Calculated properties

compound & symmetry & theory & remark & volume [Å³/atom] & experiment \\
\hline
AlFe3 & Cmcm & DFT-PBEsol & - & 11.6 & - \\
PbHg2BeS4 & P-42m & SCAN & - & 24.1 & - \\
MnTiLaB2 & F222 & MACE-MPA-0 (machine-learned potential) & - & 14.7 & - \\
Na3Ba3Sb2Bi & P-62m & PET-OMAD-S+D3(BJ) (machine-learned potential) & - & 32.5 & - \\
Ga3Au4 & Fmm2 & DFT-r2SCAN & - & 17.4 & - \\
Cu2ZnGeSe4 & Fmm2 & PET-OMat-S (machine-learned potential) & - & 22.5 & Cu2ZnGeSe4 (I-42m): volume 21.73 Å³/atom (diffraction) \\
AgPd2La3 & R-3c & DFT-r2SCAN & - & 28.6 & - \\
Ni2PdPtFe2 & P4/mmm & EAM (force field) & doubtful: it relaxed to a cell whose proportions differ from the given one's by over 8% & 12.2 & - \\